{"formula": "CrAmO3", "sg": "Pnma", "xc": "r²SCAN+U", "calculated VBM–CBM gap [eV]": 0.3}
{"formula": "delafossite LuAgO2", "sg": "R-3m", "xc": "DFT-HSE06", "calculated VBM–CBM gap [eV]": 3.5}
{"formula": "hexagonal LuFeO3", "sg": "P63cm", "xc": "DFT-HSE06", "calculated VBM–CBM gap [eV]": 3.0, "lab value": "LuFeO3 (P63cm): optical gap = 2.0 eV (give or take 0.1, taking the gap as direct, at an unstated temperature, by optical absorption, on a film)"}
{"formula": "EuBiO2(NO3)", "sg": "Cm", "xc": "DFT-HSE06", "calculated VBM–CBM gap [eV]": 0.4}
{"formula": "KCuInCl6", "sg": "C2", "xc": "r²SCAN+U+rVV10", "calculated VBM–CBM gap [eV]": 1.6}
{"formula": "La4Ag3Au", "sg": "Pm", "xc": "DFT-r2SCAN", "calculated VBM–CBM gap [eV]": 0.0}
{"formula": "NiAl2O4", "sg": "Imma", "xc": "DFT-HSE06", "calculated VBM–CBM gap [eV]": 4.0, "lab value": "NiAl2O4 (spinel, Fd-3m): optical gap = 3.34 eV (ceramic, 298 K, direct-transition plot, UV-Vis absorption)"}
{"formula": "Ca2PbI6", "sg": "R-3m", "xc": "DFT-HSE06", "calculated VBM–CBM gap [eV]": 3.3}
{"formula": "RhAsTe", "sg": "Pca21", "xc": "DFT-HSE06", "calculated VBM–CBM gap [eV]": 0.9}
{"formula": "Fr2HfS3", "sg": "Cmcm", "xc": "DFT-HSE06", "calculated VBM–CBM gap [eV]": 3.0}
{"formula": "Y3MgAgAu2In2", "sg": "Amm2", "xc": "DFT-r2SCAN", "calculated VBM–CBM gap [eV]": 0.0}
{"formula": "MoRh5Pt2", "sg": "Pbam", "xc": "DFT-r2SCAN", "calculated VBM–CBM gap [eV]": 0.0}
{"formula": "Sr3MgMn2O7", "sg": "Pmm2", "xc": "DFT-HSE06", "calculated VBM–CBM gap [eV]": 0.0}
{"formula": "Rb3RhO3", "sg": "Cmcm", "xc": "DFT-HSE06", "calculated VBM–CBM gap [eV]": 2.5}
{"formula": "HgMnGa4S8", "sg": "P-4", "xc": "DFT-HSE06", "calculated VBM–CBM gap [eV]": 2.9}
{"formula": "SrHf(AsO4)2", "sg": "P-3", "xc": "DFT-r2SCAN", "calculated VBM–CBM gap [eV]": 4.6}